Computed values

Formula, Symmetry, Case, experimental value, Theory, Remark, Magnetization M [Bohr magnetons per atom]
TiVO4, P-421m, "-3% uniaxial strain along [001], other dimensions held", -, r2SCAN, -, 0.17
Li2CuO2, Immm, -, "saturation moment per atom 0.198 μB (single crystal, in a saturating field, 1.45 K, pulsed-field magnetization to 60 T)", rSCAN, -, 0.20
CoFeMn2, "P4/mmm, no. 123", -1% uniaxial deformation along [001], -, LDA (VWN), -, 1.71
CrNiSe2, "P-3m1, no. 164", -, -, PBE, doubtful, 0.56
Fe5Mn2Pt, "Amm2, no. 38", lattice parameters set to Mn2Fe5Ni values, -, PBEsol, -, 1.66
ScTiO3, R-3c, -, -, HSE06+D3(BJ), -, 0.20
MoS2Se2V, "P-6m2, no. 187", "(0001) biaxial strain, ε = +0.8%", -, PBE+D3(BJ), -, 0.15
Ni3V4O6F6, C2, -, -, r2SCAN, -, 0.10
As2Cd3I2Mn, "P3m1, no. 156", +2% uniaxial deformation along [1-100], -, PBEsol, -, 0.62
silver cobalt oxide (AgCoO2), "P4/mmm, no. 123", at 16 GPa, -, SCAN, not the ground state, 0.75
hexagonal gadolinium oxide, "P-3m1, no. 164", -, -, HSEsol, -, 2.80
L12 Fe3Pt, "Pm-3m, no. 221", -, "saturation moment per atom 2.2 μB (Cu3Au (L1_2) type, ordered, extrapolated to 0 K, magnetization)", r2SCAN+rVV10, -, 2.27
Fe6NiPt, "P4/mmm, no. 123", +1.5% uniaxial deformation along [110], -, PBEsol, -, 2.14
CrF5Mg, "C2/c, no. 15", -, -, PBE+U, -, 0.43
cuprous chromite (CuCrO2), "C2/m, no. 12", +2.4% uniaxial deformation along [001], -, LDA+U, -, 0.00
CoF2, P42/mnm, -0.8% biaxial strain in the (001) plane, -, r2SCAN+rVV10, -, 1.00
BaHfO7V2, "Imma, no. 74", -, -, HSE06, -, 0.18
Fe2Ni3Pt3, "P4mm, no. 99", "(001) biaxial strain, ε = -1%", -, PBEsol, -, 1.13
alpha-O4Sr2V, "I4/mmm, no. 139", "(110) biaxial strain, ε = +1.5%", -, r2SCAN, -, 0.14
AlCoNi, "I4mm, no. 107", -, -, PBE, -, 0.28
CrGe3La, "P63/mmc, no. 194", magnetic ordering: ferromagnetic, "CrGe3La (hexagonal, P63/mmc): saturation moment per atom 0.24 μB (magnetization)", r2SCAN, -, 0.36
GeNiRu3Si2, "Pnma, no. 62", -, -, PBE, -, 0.00
CrO2Pt, "C2/m, no. 12", "(010) biaxial strain, ε = +1%", -, PBEsol, -, 0.00
MnCl2, C2/m, -, -, rev-vdW-DF2, -, 0.00